Computed values

## YSc2AlN4 in P4/mmm
PBE results
Hill-averaged shear modulus GH: 134.2 GPa
Young's modulus E in the Hill approximation: 322.0 GPa
elastic stiffness coefficient c11: 354.6 GPa
elastic stiffness coefficient c12: 57.05 GPa
elastic stiffness coefficient c13: 106.7 GPa

## rock-salt LiCl in Fm-3m
r2SCAN+D4 results
E − E(I4/mmm): -70.58 meV/atom

## MgSeO4 in Cmcm
PBEsol results
mean atomic volume: 12.2 A^3/atom

## BiNbO4 in Cmmm, under 4 GPa pressure
PBEsol results
mean atomic volume: 13.6 A^3/atom
experiment: BiNbO4 (P-1) at ambient pressure: volume 13.55 Å³/atom (diffraction)

## SrPbHfTiO6 in Pmmm, -3% equibiaxial strain in (001)
LDA results
conduction-band effective mass: 0.69 mₑ

## NbO2 in C2/m, +0.75% equibiaxial strain in (001)
PBE results
unit-cell edge length a: 13.37 Å
b: 3.914 Å
lattice constant c: 6.834 Å
mass density: 4.989 g/cm^3
average nearest-neighbor distance: 1.946 Å
shortest center-to-vertex distance in the Nb coordination polyhedron: 1.788 Å
experiment: unstrained NbO2 (I41/a): density 5.9 g/cm³ (single crystal, 293 K)

## In5N2As3 in R3m
LDA results
density of states N(E) averaged over approximately EF ± 0.2 eV: 0.150 states/eV per atom

## LiAlO2 in P63/mmc
PBE results
ΔHf: -2.53 eV atom⁻¹
experiment: LiAlO2 (phase not stated): formation enthalpy -284.5 kcal/mol

## Bi2Te2S, sheet, +4% biaxial strain in its plane
PBEsol results
theoretical VBM–CBM gap: 0.56 eV

## Ni2AgGe in Fm-3m
PBEsol results
mass density: 9.726 g/cm^3
average nearest-neighbor distance: 2.547 Å
unit-cell edge length a: 5.881 Å
⟨d⟩ from the Ag site to its 8 NNs: 2.547 Å

## SnSe, two-dimensional crystal, biaxial in-plane strain ε = +4.8%
HSE06@PBE results
theoretical VBM–CBM gap: 1.70 eV

## SrCoNO2 in P4/mmm, under uniaxial strain of +0.8% in the [110] direction
PBEsol results
mean atomic volume: 11.0 A^3/atom

## TiSi3O8 in P-4m2, Pmm2 ordered phase
MACE-MPA-0 (machine-learned potential) results
total energy with respect to the P-4m2-ordered phase: 0.000 meV/atom

## AlGaP2S8 in C2
PBEsol results
mean atomic volume: 21.7 A^3/atom

## CrI2 in P21, +1.5% equibiaxial strain in (010)
SCAN results
conduction-band effective mass: 1.31 mₑ

## ordered MoS1.5Se0.5, two-dimensional crystal, biaxial in-plane strain ε = -1%
revPBE results
theoretical direct band gap: 1.805 eV

## Ni2CoPtAl4 in P4/mmm, fixed Ru2CoPtAl4 cell
PBEsol results
theoretical VBM–CBM gap: 0.00 eV

## In in I-43d, -3% biaxial strain in the (001) plane
r2SCAN+D3(BJ) results
density of states N(E) averaged over approximately EF ± 0.2 eV: 0.465 states/eV per atom

## TiRuO4 in P-421m, under uniaxial strain of -0.5% in the [001] direction
PBE results
unit-cell edge length a: 4.674 Å
lattice constant c: 5.849 Å
mass density: 5.535 g/cm^3
average nearest-neighbor distance: 1.947 Å
shortest center-to-vertex distance in the Ti coordination polyhedron: 1.947 Å
longest Ti bond length in the first coordination shell: 2.020 Å

## ordered Ge0.25Si0.75 in P21/m, under 1.5 GPa pressure
PET-OMat-S (machine-learned potential) results
mean atomic volume: 20.8 A^3/atom

## Zn6WO8 in Fm-3m
LDA results
remark: without LO-TO splitting
highest phonon wavenumber at q = 0 (without LO–TO splitting): 601 cm^-1

## HfGe2SiO8 in P3, -1.2% equibiaxial strain in (0001)
PBE results
unit-cell edge length a: 5.338 Å
lattice constant c: 9.492 Å
mass density: 3.402 g/cm^3
average nearest-neighbor distance: 1.715 Å
shortest center-to-vertex distance in the Ge coordination polyhedron: 1.735 Å
longest Ge bond length in the first coordination shell: 1.769 Å

## antifluorite Rb2Se in Fm-3m, at 1 GPa
LDA results
theoretical direct band gap: 2.327 eV

## Nb2AlN3 in C2/m
PET-MAD-S 1.6 (machine-learned potential) results
frequency of the lowest Γ-point optical mode (negative values denote imaginary frequencies): -107.4 cm^-1

## NiAuSi4 in P4/mmm, under 4.5 GPa pressure
r2SCAN results
remark: doubtful
density of states N(E) averaged over approximately EF ± 0.2 eV: 0.339 states/eV per atom

## Ru2RhPt in P3m1
PBEsol results
ΔHf: 0.03 eV atom⁻¹

## Te2MoO9 in P-3m1
PBEsol results
conduction-band effective mass: 0.23 mₑ

## ZnSnO2 in P4mm
PBE+D3(BJ) results
remark: doubtful
harmonic mean of the directional hole effective masses: 1.095 mₑ

## NiCu in Cmmm, at 12 GPa
PBE results
mean atomic volume: 10.7 A^3/atom

## B1 TlCl
MS2 results
theoretical direct band gap: 2.402 eV
experiment: TlCl (Pm-3m): smallest direct gap 3.42 eV

## GeSi3O8 in C2/m
PBE results
ΔHf: -2.28 eV atom⁻¹

## SnCdSe2 in P4/mmm, +2.4% uniaxial strain along [001]
MS2 results
ΔE vs. the undeformed cell: 4.605 meV/atom
uniaxial stress (tension positive): 2.482 GPa